Calculations on Ba3C in Cmme, No. 67 with HSE06 yield a calculated E_gap of 0.00 eV.
Calculations on Nb2Co2SiGe in P-4m2, No. 115 (+1.2% uniaxial strain along [001]) with DD-r2SCANH yield a calculated direct gap Eg,dir of 1.759 eV.
Calculations on ordered Mo0.375W0.625 in Im-3m, No. 229 with r2SCAN yield an atomic volume of 15.8 Å³ per atom.
With PET-OMat-S (machine-learned potential), we obtain for Cu2Sb-type MnAlGe an atomic volume of 14.9 Å³ per atom. Experiment gives it a volume of 15.15 Å³/atom (diffraction).
Calculations on U3O8 in P-31m, No. 162 with r2SCAN (remark: doubtful) yield a DOS within ~0.4 eV of EF of 0.501 states/eV per atom and a spin polarization near the Fermi level of 87.00 %.
Calculations on AuBi2S3F in P21/m, No. 11 (on the lattice of AgBi2S3F) with r2SCAN yield a photon energy at which the absorption coefficient reaches 10 μm⁻¹ of 1.441 eV, a reflectance at 589 nm of 44.78 %, a RI at 589 nm of 4.144, an extinction coefficient at 589 nm of 1.886, a RI at 193 nm of 1.323 and an extinction coefficient at 193 nm of 2.047.
With EAM (force field), we obtain for FePd3Ni4 in I4/mmm, No. 139 (remark: without LO-TO splitting) a highest-frequency Γ mode without LO–TO splitting of 262 cm⁻¹.
Calculations on ZnIn2 in Fm-3m, No. 225 with HSE06 yield a DOS within ~0.2 eV of EF of 0.324 states/eV per atom, an isotropic shear modulus μ (Hill approximation) of 13.86 GPa, a Young's modulus (Voigt–Reuss–Hill average) of 37.60 GPa, a C11 of 63.30 GPa, a C12 of 33.61 GPa and a C44 of 13.25 GPa.